Calculated properties

The (010) surface of Bi3AsSe3 [P21/m] (4.2 Å film) was studied in HSE, where its calculated energy band gap equals 1.31 eV.
Rb2NaAs [P6_3/mmc] was studied in DFT-LDA (remark: doubtful: it includes the strain energy of another functional's geometry), where its E_f equals -0.38 eV per atom.
VMoF6 [R-3] was studied in GGA-PBEsol, where its frequency of the lowest Γ-point optical mode (negative values denote imaginary frequencies) equals 106.5 cm-1.
Within GGA-PBEsol, a (001) film of BaMgS2 (about 9 Å thick (on the ordered crystal's own axes), with Sr for the outermost Ba) is found to have a CBM depth below vacuum of 2.31 eV.
Within GGA-PBEsol, FeCuSb2Te2 [Pmc2_1] (remark: not the ground state) is found to have an E_f of 0.17 eV per atom.
A neutral missing rhodium atom (VRh) in Ba3Rh2O7 [I4/mmm] (24-atom cell) was studied in HSEsol, where its net spin magnetic moment per cell equals 7.125 Bohr magnetons and its highest spin magnetic moment among all atomic sites equals 1.331 Bohr magnetons.
Within HSE, a sheet of SnTe [Pnma] (1 layer) is found to have an E_vac − E_VBM of 4.30 eV.
Within HSE, Co2Ge [Pnma] is found to have a density of electronic states g(E) within roughly 0.4 eV on either side of the Fermi level of 0.211 states/eV per atom, a spin polarisation near the Fermi level of 6.19 % and a highest spin magnetic moment among all atomic sites of 1.674 Bohr magnetons.
the (110) Ta4Mn surface [I4/m] (15.3 Å film) was studied in GGA-PBEsol, where its work function equals 4.14 eV.
A (010) film of CrRh2 (about 14 Å thick ({10-10} on the underlying hexagonal axes)) was studied in BLYP, where its density of electronic states g(E) within roughly 0.2 eV on either side of the Fermi level equals 1.347 states/eV per atom.
An antimony-on-selenium substitution (SbSe) (site 1 of 3) in Cs2GeSe3 [C2/m] (1 in 18) was studied in DD-RSH-CAM, where its calculated largest eigenvalue gap in the neighborhood of the Fermi level equals 2.543 eV, its calculated HOMO-LUMO energy gap ΔEHL equals 2.543 eV, its net spin magnetic moment per cell equals 1 Bohr magnetons and its highest spin magnetic moment among all atomic sites equals 0.562 Bohr magnetons.
A neutral missing rhodium atom (VRh) (next to 8 Rh and 4 Ti) in TiRh5Zn2 [I4/mmm] (32-atom cell, from the pure elements) was studied in r²SCAN, where its formation energy E_f equals 2.85 eV.
A sheet of gray As [R-3m] (1 layer) was studied in rVV10, where its CBM depth below vacuum equals 3.89 eV.
Within PET-MAD-S 1.6 (machine-learned potential), a neutral missing silicon atom (VSi) (site 1 of 5) in MoSi5C6 [P3m1] (48-atom cell, from the pure elements) is found to have a formation energy E_f of 7.37 eV.
TbVO4 [I41/amd] was studied in HSE, where its calculated energy band gap equals 3.16 eV.
the (10-10) La6AlTe2 surface [P-62m] (22.4 Å film) was studied in HSE (remark: doubtful: it includes the strain energy of another functional's geometry), where its γ_surf equals 0.59 J m-2.
Within GGA-PBEsol, TiNb2Sn [F-43m] is found to have an incompressibility of 162 GPa.
In experiments on FeAl (Pm-3m), the ordered moment is 0 μB (for Fe). B2 FeAl was studied in WC, where its density of electronic states g(E) within roughly 0.4 eV on either side of the Fermi level equals 1.162 states/eV per atom, its spin polarisation near the Fermi level equals -57.88 % and its highest spin magnetic moment among all atomic sites equals 0.682 Bohr magnetons.
Within HSE, neutral scandium on the selenium site (ScSe) (5-fold site) in MgY3Sc3Se8 [R-3m] (30-atom cell) is found to have a density of electronic states g(E) within roughly 0.4 eV on either side of the Fermi level of 0.362 states/eV per atom.
Neutral scandium on the gallium site (ScGa) in Sc5Ga2Si [Fmmm] (32-atom cell, from the pure elements) was studied in GGA-PBEsol (remark: doubtful: it relaxed to a cell whose proportions differ from the given one's by over 8%), where its formation energy E_f equals 2.75 eV.
An antimony-on-silicon substitution (SbSi) in Mn5Si3 [P6_3/mcm] (16.7% Sb) was studied in optB88-vdW, where its density of electronic states g(E) within roughly 0.4 eV on either side of the Fermi level equals 0.876 states/eV per atom, its spin polarisation near the Fermi level equals 0.99 %, its net spin magnetic moment per cell equals 21 Bohr magnetons and its highest spin magnetic moment among all atomic sites equals 3.112 Bohr magnetons.
Within TM, Fe5Al2Si [Fmmm] is found to have a density of electronic states g(E) within roughly 0.4 eV on either side of the Fermi level of 0.584 states/eV per atom and a highest spin magnetic moment among all atomic sites of 2.077 Bohr magnetons.
The (110) surface of CdZnO2 [Cmc21] (9.1 Å film) was studied in GGA-PBEsol (remark: doubtful: the cells may differ in a second way, such as a distortion that only some of them made, so their differences needn't come from the stated change), where its E_vac − E_VBM equals 5.74 eV.
Within HSE, the (010) surface of La2NiTiO6 [P21/c] (11.1 Å film) is found to have a highest spin magnetic moment among all atomic sites of 1.735 Bohr magnetons.